First-principles data

rhombohedral ordered Zr0.2Ti0.8N (R-3m, rhombohedral) by DFT-PBEsol -> density of states within about 0.2 eV of the Fermi level 0.404 states/eV per atom
GaAlN2 (P3m1) by HSE06@PBE -> theoretical smallest direct gap 3.749 eV
orthorhombic Pb3ZrTi2O9 (Pmm2, orthorhombic), (010) plane strained biaxially by +2% by DFT-r2SCAN -> volume 13.9 Å³/atom
hexagonal tripotassium antimonide by PBE+SOC -> theoretical band gap 0.32 eV; vs observed: band gap 1.1 eV (hexagonal, Na3As type, n-type)
ZrSnSe2Te2, two-dimensional crystal by DFT-PBE -> density of states within about 0.2 eV of the Fermi level 0.283 states/eV per atom
trigonal IrCo2Ni (P3m1, trigonal) by DFT-PBEsol -> volume 11.7 Å³/atom
monoclinic MgAlSe2I (P2/m, monoclinic) by PET-OMat-S+D3(BJ) (machine-learned potential) -> volume 26.7 Å³/atom
Mg2FeOF4 (Cmcm) by PBE+U -> formation energy -3.19 eV/atom
monoclinic MoSSe (Cm, monoclinic), 2 GPa by r2SCAN+D3(BJ) -> theoretical smallest direct gap 1.264 eV
Hf2ZrTiN4 (Cm), -1.5% biaxial strain in the (010) plane by DFT-PBE -> density of states within about 0.2 eV of the Fermi level 0.370 states/eV per atom, energy relative to the unstrained cell 8.401 meV/atom, mean in-plane stress, positive in tension -8.109 GPa
orthorhombic SnPbO2 (Cmc21, orthorhombic) by GW (G0W0@PBE) -> theoretical smallest direct gap 1.925 eV
D022 NbGa3, 15 GPa by MACE-MPA-0 (machine-learned potential) -> lowest optical phonon at the zone centre (negative if imaginary) 115.6 cm⁻¹
PbZnTe2, two-dimensional crystal, +0.5% in-plane biaxial strain by DFT-PBE -> theoretical band gap 1.07 eV
NdS (Fm-3m), +2% biaxial strain in the (001) plane, other dimensions held by DFT-PBE -> mean distance to the nearest neighbour 2.892 Å, shortest distance from S to its first shell of neighbours 2.892 Å, longest distance from S to its first shell of neighbours 2.949 Å
Al4P3As (Amm2) by MACE-MPA-0+D3(BJ) (machine-learned potential) (remark: without LO-TO splitting) -> highest zone-center phonon frequency 422 cm-1
PtNiGeSi (Pmn21) by DFT-PBE -> density of states at the Fermi level 0.287 states/eV per atom
monoclinic ZrGe3Si2N8 (C2, monoclinic) by HSE06@PBE -> theoretical band gap 3.07 eV
ZnSnPAs (I212121), -3% biaxial strain in the (001) plane by MACE-MPA-0 (machine-learned potential) -> energy relative to the unstrained cell 11.29 meV/atom, mean in-plane stress, positive in tension -2.436 GPa
epsilon-InSe (P-6m2) by PBEsol+D3(BJ) -> bulk modulus 36 GPa; vs observed: InSe (3-layer polytype, R3m): bulk modulus 35 GPa (ultrasonic measurement)
B2 nickel monosilicide by DFT-PBE -> density of states within about 0.2 eV of the Fermi level 0.319 states/eV per atom, mean Fermi velocity 6.890 10⁵ m/s
Ti2TaNi2PdGe3 (Amm2), -0.75% biaxial strain in the (001) plane by vdW-DF -> energy relative to the unstrained cell 1.316 meV/atom, mean in-plane stress, positive in tension -1.835 GPa
CaCu2O4 (I41/a), -1.5% biaxial strain in the (001) plane by DFT-r2SCAN -> energy relative to the unstrained cell 3.756 meV/atom, mean in-plane stress, positive in tension -3.366 GPa
orthorhombic SrH4O3 (Pmc21, orthorhombic), (100) plane strained biaxially by +0.8% by optB88-vdW -> mean electron effective mass 0.49 m_e
orthorhombic Tm6Co2Ga (Immm, orthorhombic) by DFT-PBE -> volume 23.1 Å³/atom
Pb2ZrTiO6 (P4/mmm), at 9 GPa by DFT-PBE (remark: doubtful) -> mean electron effective mass 0.75 m_e
zinc blende gallium monophosphide, (001) plane strained biaxially by +2.4% by GW (G0W0@PBE) -> theoretical band gap 1.79 eV; vs observed: GaP (F-43m): band gap 2.3 eV (p-type)
NbSiC2 (P3m1) by DFT-PBEsol -> formation energy 0.05 eV/atom
Li4In3GaSe8 (R3m) by PET-OMAD-S (machine-learned potential) -> formation energy -0.77 eV/atom
trigonal K3ClI2 (P-3m1, trigonal) by DFT-r2SCAN (remark: without LO-TO splitting) -> highest zone-center phonon frequency 153 cm-1
VOCl (vanadium oxymonochloride), two-dimensional crystal by rSCAN -> work function 5.64 eV
hexagonal TiO (titanium(II) oxide) (P-6m2, hexagonal) by DFT-PBE (remark: doubtful) -> density of states within about 0.2 eV of the Fermi level 0.033 states/eV per atom
chalcopyrite copper indium selenide (I-42d, tetragonal), uniaxial [001] strain of +1% by DFT-PBE (remark: doubtful) -> uniaxial stress, positive in tension 0.312 GPa